Task: estimate the PET-MAD-S 1.6 (machine-learned potential) result for CuHg$_{2}$InS$_{4}$ (Cm, no. 8).
Answer: average volume per atom 23.5 Å3/atom

Task: estimate the r2SCAN+D3(BJ) result for LuHBrI (P-3m1, no. 164) (P-3m1 order with 10% unlike pairs).
Answer: average volume per atom 23.2 Å3/atom

Q: What does r2SCAN give for Nb3Mo13 (Amm2) (at 10 GPa)?
A: The average volume per atom is 15.4 Å3/atom.

Q: What does HSE06+D3 give for VS$_{2}$H (R3m, no. 160) (+2% uniaxial strain along [1-100])?
A: The average volume per atom is 13.2 Å3/atom.

Q: What does BEEF-vdW give for YHf2Al4 (I4/mmm) (-0.8% biaxial strain in the (001) plane)?
A: The average volume per atom is 20.0 Å3/atom.

Q: What does r2SCAN give for BaGe$_{2}$ (barium digermanide) (P6/mmm, no. 191)?
A: The average volume per atom is 28.3 Å3/atom.
Experimentally, BaGe2 (I41/amd) has a volume of 27.93 Å³/atom (diffraction).

Task: estimate the revTPSS result for SnSb$_{3}$ (I4/mmm, no. 139).
Answer: average volume per atom 28.5 Å3/atom

Q: What does PBEsol give for BaTiAs$_{2}$O$_{8}$ (P-3, no. 147) (+4.5% biaxial strain in the (0001) plane)?
A: The average volume per atom is 15.2 Å3/atom.